Computed values

Cs₂InAlBr₄Cl₂ [No. 139]; PBEsol; m_e*: 0.35 mₑ
CoFe [P-6m2], (11-20) surface, 8.7 Å film; PBEsol (remark: doubtful: it includes the strain energy of another functional's geometry); E_surf: 2.5 J m⁻²
ordered AlP₀.₂₅As₀.₇₅ [No. 6]; RPBE; harmonic mean of the directional hole effective masses: 0.309 mₑ
ordered In₀.₅Ga₀.₅P [No. 166], (11-20) surface, t_film = 3.8 Å; LDA; work function Φ: 5.1 eV
akimotoite (MgSiO₃), Sn on the Mg site, 1 out of 14; MACE-MPA-0 (machine-learned potential); energy of substitution: 5.9 eV
1T-TiS₂, Ta on the Ti site, 1 out of 9; r²SCAN (remark: doubtful); average DOS within approximately ±0.4 eV of the Fermi level: 0.203 states/eV per atom
ordered W₀.₅Mo₀.₅Si₂ [No. 67], Ge on the Si site (next to 1 Mo, 5 Si and 4 W), Ge doping level: 4.17%; PBEsol; average DOS within approximately ±0.4 eV of the Fermi level: 0.127 states/eV per atom
argutite (GeO₂), (001) surface, t_film = 7.3 Å; PBE+D3(BJ); electron affinity (EA): 6.6 eV
ordered Zr₀.₅Ti₀.₅Si [No. 26]; SevenNet-l3i5 (machine-learned potential); bulk modulus: 143 GPa
tetragonal WSi₂, ε_biaxial = +2%, strain plane (001); PBEsol; average DOS within approximately ±0.4 eV of the Fermi level: 0.126 states/eV per atom
MgZnCd₃O₅ [No. 8]; PBEsol; E_f: -1.4 eV/atom
ordered In₀.₂Ga₀.₈As [No. 8]; HSE06; calculated largest E_g near the Fermi energy: 0.458 eV; calculated energy gap between occupied and unoccupied states: 0.458 eV [measured: In0.2Ga0.8As (alloy, F-43m): band gap = 1.13 eV (film, 300 K, direct, epitaxial single crystal on (100) GaAs, n = 1e17 to 1e18 cm-3, electroreflectance)]
Sc₂GaAlS₆ [No. 146], neutral Ga antisite on the Sc site (site 1 of 2), 30-site supercell, all Δμ = 0 relative to the elemental phases; r²SCAN (remark: doubtful: it includes the strain energy of another functional's geometry); defect formation energy: 3.8 eV
Ga2AlN3 [Cmc21], neutral N vacancy (site 3 of 3), 24-atom cell, from the pure elements; PBEsol; defect formation energy: 4.1 eV
GeSiO4 [I-4], Sb substituting for Ge, 1 in 5; BLYP+D3(BJ) (remark: doubtful: it includes the strain energy of another functional's geometry); energy of substitution: 2.5 eV
Na₂BrF [No. 123]; vdW-DF-cx; transverse wave speed c_T in a polycrystalline solid: 2.480 km/s; elastic Debye temperature θ_D: 294.6 K
Fe₂AlB₂ MAB phase, (100) surface, t_film = 7.2 Å; r²SCAN; calculated energy gap: 0.0 eV [measured: bulk Fe2AlB2 (Cmmm): band gap = 0 eV (metallic, no gap)]
In₂PBr [No. 31], freestanding sheet, 1 monolayer; PBE+D3(BJ); average nearest-neighbor distance: 2.664 Å; distance between the outermost atomic planes: 9.515 Å; cell length a: 3.837 Å; lattice parameter b: 5.422 Å
ordered AlAs₀.₇₅Sb₀.₂₅ [No. 25]; PBEsol0; calculated energy gap: 2.2 eV
cotunnite-type CaH2 [Pnma], (010) surface, 7.1 Å film; r²SCAN; E_surf: 0.7 J m⁻²
ordered Ge₀.₈₇₅Sn₀.₁₂₅ [No. 156], Bi on the Sn site, 1 out of 4; PBE (remark: doubtful: it includes the strain energy of another functional's geometry); energy of substitution: 0.7 eV
CoAg₃Al₆ [No. 156], Cd on the Al site (next to 1 Co), 1 out of 18; PBE; energy of substitution: 0.3 eV
ordered AlP₀.₇₅As₀.₂₅ [No. 8], (010) surface, t_film = 5.9 Å; HSE06; calculated energy gap: 1.0 eV
ordered GaSe₀.₅S₀.₅ [No. 164], freestanding sheet, 3-layer slab; PBEsol+D3(BJ) (remark: doubtful); ionization energy: 5.6 eV